crystal	symmetry	case	functional	remark	result	measured
silicon	-	isolated sheet	SCAN	doubtful	work function Φ 4.68 eV	-
TiVMo2N4	P-6m2	1 + 1 superlattice	DFT-PBEsol	-	atomic volume 9.4 Å^3/atom	-
TaZrSi2	Pmn2_1, #31	-	PET-MAD-S 1.6 (machine-learned potential)	-	atomic volume 16.2 Å^3/atom	-
GST124	-	isolated sheet	DFT-HSE06	doubtful	E_vac − E_CBM 4.13 eV	-
Mg3Sb2As2P2	Cmm2, #35	1 + 1 superlattice	vdW-DF-cx	-	atomic volume 27.4 Å^3/atom	-
Al2SbAs	P-4m2, #115	1 + 1 superlattice	DFT-PBE	-	CBM effective mass 0.11 mₑ	-
Al4NiRhRuCu	Pm, #6	2 + 2 superlattice	PET-OMat-S (machine-learned potential)	-	bulk modulus 162 GPa	-
CdCl2	-	sheet	PET-OMAD-S+D3(BJ) (machine-learned potential)	-	E_form -1.10 eV per atom	-
fcc copper	-	-	PET-OMAD-S (machine-learned potential)	-	atomic volume 11.3 Å^3/atom	volume 11.60 Å³/atom (diffraction)
PtTiSi2	Pmn2_1, #31	-	PET-OMAD-S (machine-learned potential)	-	θD from the mean sound velocity 345.7 K	-
Ir4Pd3Au3	Pmmm	1 + 1 superlattice	DFT (LDA)	-	calculated band gap 0.00 eV	-
vanadium ditelluride	-	isolated sheet, two layers, turned 180°, Te over a deeper Te	LDA (VWN)	-	calculated band gap 0.00 eV	-